crystal; symmetry; system; experimental value; method; cell volume per atom [Å³ per atom]
rock-salt CdS; Fm-3m; +1.5% biaxial strain in the (001) plane; unstrained CdS (F-43m): volume 24.81 Å³/atom (diffraction); PBEsol; 20.1
δ-MoN; P63mc; -1.5% biaxial strain in the (0001) plane; unstrained MoN (P63mc): volume 10.01 Å³/atom (diffraction); PBE; 9.9